First-principles data

HISS run on SrSiV₂O₈ (101̄0) (No. 147), 9.2 Å slab finished: E_vac − E_CBM = 4.84 eV
PBEsol run on Mn₄Co₃Ni (110) (No. 123), 8.0 Å slab finished: work function = 4.79 eV
HSE06 run on CaGe2O5 (Pbam) finished: a-axis lattice constant = 7.344 Å, unit cell dimension b = 8.274 Å, c = 5.716 Å [measured: a = 7.306, b = 8.268, c = 5.714 Å (single crystal, 298 K, single-crystal X-ray diffraction, on the paper's own axes)]
HSE06 run on CaHgBr₂ (112̄0) (No. 166), 4.1 Å slab finished: theoretical bandgap energy = 3.80 eV
HSE06 run on Sc₄CS₃ (100) (No. 139), 7.6 Å slab finished: work function = 2.68 eV
r2SCAN run on hexagonal palladium silicide, Mn substituting for Si (site 1 of 2), 11.1% Mn substitution finished: a-axis lattice constant = 6.474 Å, c = 3.554 Å, ⟨d_NN⟩ (dopant site, 9-fold coordination) = 2.569 Å, volumetric strain based on volume per atom = 1.618 %
EAM (force field) run on CoPt2Ni3 (P-3m1) (remark: without LO-TO splitting) finished: ω_max(Γ) = 296 cm^-1
MACE-MPA-0 (machine-learned potential) run on Ti₂V₂CN₃ (No. 166) finished: volume = 9.2 Å³ per atom
HSE06 run on Fe₆Ga₂Al (No. 12) finished: DOS within ~0.4 eV of E_F = 0.251 states/eV per atom, spin polarisation near the Fermi level = -22.60 %, largest local magnetic moment (spin contribution) = 2.914 μB
LDA run on RbLi₂F₃ (100) (No. 71), 9.6 Å slab finished: ionisation energy = 7.12 eV
HISS run on HfZrBi (I4mm), (110) surface, 13.2 Å film finished: theoretical bandgap energy = 0.00 eV
MACE-MPA-0 (machine-learned potential) run on Ba3SrPd4Te4 (C2) finished: volume = 30.0 Å³ per atom